compound, space group, case, method, atomic volume [Å³ per atom], experiment
InAl2P2As, I-4m2, -3% biaxial strain in the (001) plane, revTPSS, 22, -
rock-salt ScS, Fm-3m, -, PET-MAD-S 1.6 (machine-learned potential), 18, volume = 17.23 Å³/atom (diffraction)
damiaoite (PtIn2), -, -, r2SCAN meta-GGA, 22, volume = 21.37 Å³/atom (diffraction)
AlBP2, P-4m2, -1.5% biaxial strain in the (110) plane, DFT (PBEsol), 15, -
rock-salt InTe, -, -2% biaxial strain in the (111) plane, DFT (PBEsol), 29, unstrained InTe (Fm-3m): volume = 29.22 Å³/atom (diffraction)
Mg4Rh3Au, Im-3m, -, DFT (PBEsol), 15, -
VWSi, F-43m, -, DFT (PBEsol), 17, -
K2PdC2, P-3m1, +1.5% uniaxial strain along [0001], PET-OMAD-S (machine-learned potential), 24, -
CsVBr3, P6_3/mmc, -, SevenNet-0 (machine-learned potential), 34, volume = 31.36 Å³/atom (diffraction)
AlN, -, +3% uniaxial strain along [11-20], PET-OMAD-S (machine-learned potential), 11, unstrained AlN (P63mc): volume = 10.43 Å³/atom (diffraction)
α-KHF2, I4/mcm, -, DFT-LDA, 12, volume = 13.68 Å³/atom (diffraction)
B2 NiAl, Pm-3m, -, DFT (PBE), 12, volume = 11.96 Å³/atom (diffraction)
TiAgGa2, P3m1, -, optB88-vdW, 17, -
InGaN2, R-3m, -1% biaxial strain in the (0001) plane, PET-OMat-S (machine-learned potential), 11, -
BaMg2Sb2, P-3m1, -, r²SCAN+rVV10, 32, volume = 31.92 Å³/atom (diffraction)
Pb2CdS2Se, P-3m1, -, DFT-LDA, 24, -
LiGaSi, F-43m, -, PET-OMAD-S (machine-learned potential), 17, volume = 18.83 Å³/atom (diffraction)
BaAlGeH, P3m1, at 4 GPa, MS2, 20, "BaAlGeH (P3m1) at ambient pressure: volume = 21.32 Å³/atom (300 K, diffraction)"
GeSi3, P3m1, +0.8% biaxial strain in the (0001) plane, r2SCAN meta-GGA, 21, -
chalcopyrite ZnSiAs2, -, -, PET-OMAD-S (machine-learned potential), 21, -
Be8SeS7, F-43m, -, PET-MAD-S 1.6+D3(BJ) (machine-learned potential), 15, -
Cu, -, -, DFT-LDA, 11, volume = 11.60 Å³/atom (diffraction)
alpha-Ti, P6_3/mmc, at 3 GPa, CHGNet 0.3.0 (machine-learned potential), 17, Ti (P63/mmc) at ambient pressure: volume = 17.64 Å³/atom (diffraction)
TiRhCoAl, P4mm, -, PET-OMat-S (machine-learned potential), 13, -
Cu3Sb, Fm-3m, -, DFT-LDA, 14, -
rock-salt HfN, -, at 6 GPa, PET-OMAD-S (machine-learned potential), 11, HfN (Fm-3m) at ambient pressure: volume = 11.53 Å³/atom (diffraction)
gamma-AgI, -, -, vdW-DF, 40, volume = 34.31 Å³/atom (diffraction)
B32 LiZn, -, -, r2SCAN meta-GGA, 14, volume = 15.14 Å³/atom (diffraction)
H-phase Ti2AlC, -, -2% biaxial strain in the (0001) plane, DFT (PBEsol), 13, -
L12 ScAl3, Pm-3m, -3% biaxial strain in the (110) plane, DFT (PBEsol), 16, -
AgAlS2, P3m1, +1.5% uniaxial strain along [0001], DFT (PBEsol), 18, unstrained AgAlS2 (P3m1): volume = 18.14 Å³/atom (diffraction)
alpha-Sr, -, -, DFT (PBEsol), 52, volume = 56.32 Å³/atom (diffraction)